First-principles data

Y4Ir3 (space group R-3m) by r²SCAN -> 400–700 nm absorption cross section per volume of a sphere in water in the small-particle limit 20 μm²/μm³, 700–1350 nm absorption cross section per volume of a sphere in water in the small-particle limit 4.8 μm²/μm³
Na2CaHgSb2 (space group Pmc21) by r2SCAN+rVV10 -> theoretical band gap Eg 0.26 eV
Ag3Au2Zn9 (space group C2/m) by r²SCAN -> ρ × λ (worst axis) 17.2 ×10⁻¹⁶ Ω m²
CsCu5Se3 (space group Pmma) by r²SCAN -> volume per atom 20.6 Å³/atom; vs lab value: volume 20.49 Å³/atom (300 K, diffraction)
Sc2ZrSe (space group Cmcm) by r²SCAN -> absorptive part ε2 of the interband dielectric function averaged from 800 to 2500 nm 22
Fe4CoRh (space group C2/m) by r²SCAN -> Fe 3d PDOS per atom integrated over occupied states 6.6, occupied Fe 3d band center relative to the Fermi level -3.11 eV, Co 3d PDOS per atom integrated over occupied states 7.8, occupied Co 3d band center relative to the Fermi level -2.79 eV, Rh 4d PDOS per atom integrated over occupied states 8.4, occupied Rh 4d band center relative to the Fermi level -3.30 eV
Sc3Au4In (space group P4/mmm) by r²SCAN -> incompressibility 111 GPa
SrMgGe2 (space group Pnma) by r²SCAN -> ΔEf -0.50 eV atom⁻¹
PtCu6Ga2 (space group C2/c) by r²SCAN -> ⟨q_Bader⟩(Pt) -1.01 e, ⟨q_Bader⟩(Cu) 0.01 e, ⟨q_Bader⟩(Ga) 0.47 e
Cs2HgUCl6 (space group P21/m) by r2SCAN+rVV10 -> band center ε_5f − E_VBM of occupied U states -0.96 eV, Cl 3p PDOS per atom integrated over occupied states 5.4, band center ε_3p − E_VBM of occupied Cl states -3.27 eV
KV3O7 (space group C2/m) by r2SCAN+U -> nearest-neighbour bond length d(V–O) 1.61 Å, nearest-neighbour bond length d(K–O) 2.69 Å
Ti4Al2CO (space group P-3m1) by r²SCAN -> density of states at the Fermi level 0.41 per eV per atom
Rh2CuInB (space group P4/mmm) by r²SCAN -> ⟨V_Bader⟩(Rh) 16.6 Å3, ⟨V_Bader⟩(Cu) 11.6 Å3, ⟨V_Bader⟩(In) 15.9 Å3, ⟨V_Bader⟩(B) 6.8 Å3
La2NiGa12 (space group P4/nbm) by r²SCAN -> λ_dip (reflectance) 610 nm, reflectivity at the dip 58 %
LaY4Ag5 (space group P4/mmm) by r²SCAN -> incompressibility 68 GPa
ZnFeIrO6 (space group P-31c) by r2SCAN+U -> O 2p PDOS per atom integrated over occupied states 4.9, band center ε_2p − E_VBM of occupied O states -3.54 eV
Bi2NiOsO8 (space group P-1) by r2SCAN+U -> N_6s(EF) of Bi in states/(eV·Bi atom) 0.013, N_6p(EF) of Bi in states/(eV·Bi atom) 0.008, N_3d(EF) of Ni in states/(eV·Ni atom) 0.007, N_5d(EF) of Os in states/(eV·Os atom) 0.038, N_2p(EF) of O in states/(eV·O atom) 0.014
RbNa6Hg4 (space group P-6m2) by r²SCAN -> visible light transmittance of a 10 nm film 55 %, spectral width of the hyperbolic regime 0.00 eV, absorptive part ε2 of the interband dielectric function averaged from 800 to 2500 nm 39
NiP4O11 (space group P-1) by r2SCAN+U -> VBM offset between the two spin channels 0.17 eV, fully spin-polarised energy range at the bottom of the conduction band 0.85 eV
SrBeAsF (space group P4/nmm) by r²SCAN -> energy above the convex hull 0.0 meV per atom, cohesion energy 4.43 eV atom⁻¹, crystal density 4.56 g/cc
RuCuZn4 (space group C2/m) by r²SCAN -> elastic stiffness constant C46 22.6 GPa
SrRuZn2Ga (space group P4/mmm) by r²SCAN -> ⟨q_Bader⟩(Sr) 1.44 e, ⟨q_Bader⟩(Ru) -1.07 e, ⟨q_Bader⟩(Zn) -0.12 e, ⟨q_Bader⟩(Ga) -0.12 e
Gd4N2Se2S (space group C2/m) by r²SCAN -> volume per atom 22.9 Å³/atom
Cs2LiPS4 (space group P-1) by r2SCAN+rVV10 -> CBM effective mass 1.30 m0